DFT results

Compound	Symmetry	System	Theory	Result	experiment
NbW3Se8	Pmm2	-	DFT (LDA)	density of states within about 0.4 eV of the Fermi energy 0.259 states/eV per atom	-
NiAs-type SnCu	-	-0.5% uniaxial deformation along [0001]	DFT-r2SCAN	average volume per atom 19 Å³/atom	unstrained SnCu (P63/mmc): volume = 19.33 Å³/atom (diffraction)
Ga2Al5As5Sb2	R3m	-	PET-OMAD-S (machine-learned potential)	Hill-averaged shear modulus G$_{H}$ 32.77 GPa; Young's modulus E in the Hill approximation 83.26 GPa	-
Ti$_{3}$P$_{2}$Se$_{3}$	P$\bar{6}$2m, #189	-	DFT (LDA)	density of states within about 0.2 eV of the Fermi energy 0.477 states/eV per atom	-